Calculated properties

monoclinic Si4CGe3 in C2
functional: r²SCAN+SOC
calculated largest eigenvalue gap in the neighborhood of the Fermi level: 0.659 eV
calculated E_LUMO − E_HOMO: 0.659 eV

Hf3TiS7Se in Cm, neutral Se-on-S antisite (site 3 of 7), 36-atom cell
functional: r²SCAN+D3(BJ)
calculated largest eigenvalue gap in the neighborhood of the Fermi level: 0.665 eV
calculated E_LUMO − E_HOMO: 0.665 eV

hexagonal LiNbO2 in P6_3/mmc
functional: hybrid DFT (HSE06)
calculated largest eigenvalue gap in the neighborhood of the Fermi level: 2.421 eV
calculated E_LUMO − E_HOMO: 2.421 eV

tetragonal CsMg4As3 in P4/mmm
functional: hybrid DFT (HSE06)
calculated largest eigenvalue gap in the neighborhood of the Fermi level: 1.826 eV
calculated E_LUMO − E_HOMO: 1.826 eV

Rb4In2S5 in P-1, Zn substituting for In (site 2 of 2), 1 in 8
functional: hybrid DFT (HSE06)
calculated largest eigenvalue gap in the neighborhood of the Fermi level: 2.057 eV
calculated E_LUMO − E_HOMO: 1.075 eV
total magnetization of the cell: 1 μ_B
maximum atom-resolved spin moment: 0.420 μ_B

trigonal FrAu3Se2 in P-3m1, I_Se, 1/12 substitution
functional: hybrid DFT (HSE06)
calculated largest eigenvalue gap in the neighborhood of the Fermi level: 1.687 eV
calculated E_LUMO − E_HOMO: 0.000 eV

monoclinic CsH6AsC2Se2 in C2/c
functional: hybrid DFT (HSE06)
calculated largest eigenvalue gap in the neighborhood of the Fermi level: 3.458 eV
calculated E_LUMO − E_HOMO: 3.458 eV

post-perovskite MgSiO3, Cr_Si, 16.7% Cr-doped
functional: hybrid DFT (HSE06)
calculated largest eigenvalue gap in the neighborhood of the Fermi level: 2.486 eV
calculated E_LUMO − E_HOMO: 2.486 eV
total magnetization of the cell: 2 μ_B
maximum atom-resolved spin moment: 1.801 μ_B
measured: undoped MgSiO3 (enstatite, Pbca): band gap = 8.8 eV (300 K, normal-incidence specular reflectance)

orthorhombic CaV2O5 in Pmmn, Cr_V, 1/8 substitution
functional: hybrid DFT (HSE06)
remark: not the ground state; doubtful
calculated largest eigenvalue gap in the neighborhood of the Fermi level: 2.183 eV

zircon (ZrSiO4), Hf_Zr, 1/8 substitution
functional: hybrid DFT (HSE06)
calculated largest eigenvalue gap in the neighborhood of the Fermi level: 6.481 eV
calculated E_LUMO − E_HOMO: 6.481 eV
measured: undoped ZrSiO4 (I41/amd): band gap = 7.1 eV (estimate from synchrotron-excited luminescence spectra)

tetragonal AgIn3As2S2 in P-4m2
functional: HISS
calculated largest eigenvalue gap in the neighborhood of the Fermi level: 1.022 eV
calculated E_LUMO − E_HOMO: 1.022 eV

orthorhombic Rb2ZnPo2 in Ibam, neutral V_Rb, 30-atom simulation cell
functional: DFT-PBEsol
calculated largest eigenvalue gap in the neighborhood of the Fermi level: 1.302 eV
calculated E_LUMO − E_HOMO: 0.000 eV